Calculated properties

compound  space group  method  remark  volume [Å³/atom]  measured
rock-salt PuSb  -  PBEsol  -  29.2  volume = 30.15 Å³/atom (diffraction)
Ba4GeBr4  C2/m  r2SCAN  -  44.1  -
Pb3Sn2STe4  R3m  PET-OMat-S (machine-learned potential)  -  32.8  -
Mn2FePt4Ni4  Immm  PBEsol  -  12.6  -
monoclinic Co1 Cu3 Ni1  Cm  r2SCAN  -  11.2  -
Ta5NbC3Se6  Cm  HSE06+D3(BJ)  -  16.2  -
CuNiZn2Ge  P2/m  r2SCAN+rVV10  -  13.7  -
tetragonal C1 Sb2 Ti4  I4/mmm  PET-OMAD-S (machine-learned potential)  -  16.9  -
Li2ZrO3  Cmmm  HSE06  -  10.7  -
Sn2Pb2GeSTe4  Imm2  r2SCAN  -  31.7  -
cubic Cd1 Ni6 O8 Sr1  Pm-3  r2SCAN  -  10.3  -
AuSnBi  F-43m  PET-OMAD-S (machine-learned potential)  -  26.8  -
trigonal Cl6 Li1 Pb1 Rb1  P312  HSE06  -  31.6  -
hexagonal Ba2 Ga3 Ge1  P6/mmm  PBEsol  -  27.2  -
orthorhombic H1 Na1 Sb2 Sr3  Immm  PBEsol  -  28.7  -
tetragonal Al1 Au2 Ga1 Zr2  P-4m2  HSE06  -  20.5  -
monoclinic Ge2 Ni1 Pd2 V1  P2_1/m  r2SCAN  -  14.1  -
orthorhombic Li2 Se2 Si1 Te1  Cmc2_1  PET-OMat-S+D3(BJ) (machine-learned potential)  -  24.0  -
tetragonal Ca1 Nb1 Rh2  P4/mmm  PBEsol  -  17.8  -
V4AuSiC2  P-6m2  SevenNet-l3i5 (machine-learned potential)  -  12.0  -
tetragonal Au1 K5 O2 Te1  P4/mmm  OFR2  -  28.9  -
orthorhombic Ag2 Ge1 Te3  Cmc2_1  PBEsol  -  30.3  -
monoclinic Ba3 Ni2 O6 Zn1  C2  PBEsol  -  16.0  -
SrCaGe  F-43m  PET-OMat-S+D3(BJ) (machine-learned potential)  -  33.1  SrCaGe (Pnma): volume = 30.77 Å³/atom (diffraction)
rhombohedral Hg1 Mg1 S2  R-3m  r2SCAN  -  24.1  -
orthorhombic Co4 Fe1 Ir1  Pmmm  PBEsol  not the ground state  11.2  -
cubic Al1 Co1 Rh1 Zn1  F-43m  PBEsol  -  12.3  -
monoclinic Ag8 Au3  C2/m  SevenNet-l3i5 (machine-learned potential)  -  18.1  -
rhombohedral Cu1 Ni1 Sr2  R3m  r2SCAN+rVV10  -  29.4  -
monoclinic In4 N5 Sc1  Cm  HSE06  -  15.2  -
orthorhombic Au8 Mo3 W1  Imm2  r2SCAN  -  16.7  -
orthorhombic Ge1 Sc4 Si1 Zn6  Fmm2  r2SCAN  -  16.9  -